Simulation summary

According to ωB97M-V/SMD//B3LYP-D4 with no outer waters, the reaction [Ag(H2O)5]⁺ + S2O3²⁻ ⇌ [Ag(S2O3)(H2O)]⁻ + 4 H2O in aqueous solution (ligand, in any protonation state: thiosulfate) (remark: this method missed its lab check; the method's mean absolute error on like measurements is 8.1 log units; a structure keeps a stray imaginary mode) has a log10 of the binding constant at 25 °C of 15.8 and a standard Gibbs energy of reaction at 25 °C of -90.1 kJ/mol.

According to RPBE ΔSCF on r²SCAN+rVV10 geometries, an O atom (in C5H7O2; bonded to C, and to Ru of the surface; O-C 1.31 Å, O-surface Ru 2.03 Å) of the adsorbed product of the step Cu(acac)2 → Cu(acac)* + acac* on bare Ru(0001) (coverage 0.99 per nm²) (remark: its lab check passed, but had no case like this; the product may have lower forms) has a core-level O 1s binding energy (from the Fermi level, calibrated to one measured line) of 530.54 eV.

According to r²SCAN with HSE06 band edges, the point defect F_i in sinoite (Si2ON2) (remark: a lower state may be missing; the host's gap may be too narrow) has a transition level above valence band (+1/0) of 0.87 eV, a transition level below conduction band (+1/0) of 5.75 eV, a transition level above valence band (0/-1) of 1.27 eV and a transition level below conduction band (0/-1) of 5.35 eV.

According to DFT-PBEsol, a 6-atom Mo cluster on bare RuAl(110) (lowest heaped or upright form) has a shortest Mo-Mo distance within the cluster of 2.34 Å, a shortest distance to a surface Ru atom of 2.45 Å, a net Bader charge on the cluster of 0.20 e, a net Hirshfeld spin moment on the cluster of 0.0 μB and an adhesion energy against the free cluster frozen in this shape (positive if bound) of 17.79 eV.

Measurements on LuPt3 (Pm-3m) find a = 4.027 Å (diffraction). According to DFT-PBEsol, L12 LuPt3 has a lattice constant a of 4.025 Å.

At the PBEsol (partly with r²SCAN force constants) + T-matrix and Boltzmann transport level, the point defect F_O in monoclinic Ga2O3 (O_3c site (2 oct. Ga nearest neighbors), charge +1 e, defect conc. 1E20/cm³, w/o free-carrier scattering, directional avg.) (remark: the same calculation in r2SCAN missed its lab check on dopants that give free carriers) shows a lattice thermal conductivity at 300 K (with only the defect's mass change) of 17.0 W/(m K).

At the DFT-r2SCAN level, RuSi (space group Pm-3m) (stretched along [110], otherwise unconstrained) (remark: past the first instability in r2SCAN) shows a true tensile stress (at 22.5% tensile strain) of 32.5 GPa, a true tensile stress (at 25% tensile strain) of 32.4 GPa, a true tensile stress (at 27.5% tensile strain) of 31.9 GPa and a true tensile stress (at 30% tensile strain) of 31.2 GPa.

According to DFT-r2SCAN, wurtzite ZnO with Ca on 25% of the cation sites ((0001) film at 0% biaxial strain, one quasi-random Zn36Ca12O48 cell, single domain) (remark: not checked against measurements) has an elastic constant C11 of 172 GPa, an elastic constant C12 of 112 GPa, an elastic constant C13 of 100 GPa, an elastic constant C33 of 136 GPa and an elastic constant C44 of 35 GPa.

At the rev-vdW-DF2 level, IrF4_ads on iridium (111) shows a zero-point energy change on adsorption of 0 eV, a net Bader charge on the adsorbate of -0.91 e, a work function change on adsorption (one adsorbate per 1.03 nm²) of 0.59 eV and a highest harmonic wavenumber of the adsorbate of 579 cm-1.

At the ωB97M(2)//PBE0-D3(BJ) level, the gas-phase reaction Fe(C6H6)(C4H6) → Fe(C4H6) + C6H6 (C4H6: butadiene) (remark: not checked against measurements; far from the other functionals) shows a bond dissociation enthalpy at 298 K of 462.6 kJ/mol.

According to transition-state theory on r²SCAN+rVV10, the reaction O-H* + MoO2Cl2 → O-MoO2Cl* + HCl at a full inhibitor layer of iodoethane (bound by EtI + H* → C2H5* + HI; 4.5 per nm²), less one molecule per cell, on amorphous Al2O3 with 7.2 OH per nm² (1.11 nm² cell, gas at 10 Pa) (remark: not checked against measurements; one patch of a glass that a learned potential made; the slab has a lower form; with estimated vibrations) has a log10 of the net rate per site in s⁻¹, ignoring competing reactions (250 °C) of 3.4, a log10 of the net rate per site in s⁻¹, ignoring competing reactions (400 °C) of 2.5 and a log10 of the net rate per site in s⁻¹, ignoring competing reactions (550 °C) of 1.9.

According to r²SCAN+rVV10, B-doped wurtzite GaN with B on 4.17% of cation sites ((0001) epitaxial film, +2% biaxial strain, alloy modeled by one Ga46B2N48 SQS) (remark: not checked against measurements) has an electromechanical coupling kt² of 2.7 %.

According to RPBE//rev-vdW-DF2, AlClI2/NiAl(110) with mixed Al/Ni termination (remark: the same calculation in rev-vdW-DF2 missed its lab check; a pose with a barely broken bond is lower; some starts fell apart, so it may be short-lived) has an adsorption energy (negative if bound) of -0.80 eV and a formation energy (against Al(s), HCl(g), HI(g) and H2(g)) of -3.54 eV.

At the ωB97X-D3(BJ) level, the homogeneous gas reaction in which In(CH3)3 and SiH2Cl2 swap ligands to yield InH(CH3)2 and SiHCl2CH3 shows a In-C distance (reacting bond in the first reactant) of 2.15 Å, a In-C Mayer bond order (reacting bond in the first reactant) of 1.03, a Hirshfeld charge on the In in the first reactant of 0.60 e, a Si-H distance (reacting bond in the second reactant) of 1.47 Å, a Si-H Mayer bond order (reacting bond in the second reactant) of 0.94 and a Hirshfeld charge on the Si in the second reactant of 0.35 e.

At the rev-vdW-DF2//r²SCAN+rVV10 level, butanethiol adsorbed on W(110) surface covered by half a monolayer of oxygen on triply coordinated sites in a (2×1) pattern (supercell area of 1.13 nm²) (remark: not checked against measurements) shows a molecular adsorption energy (negative if bound) of -1.23 eV.

According to ωB97X-D3(BJ), gaseous CH⁻ (triplet, anion of: methylidyne) has a zero-point energy of 0.164 eV and a harmonic wavenumber of 2645 cm-1.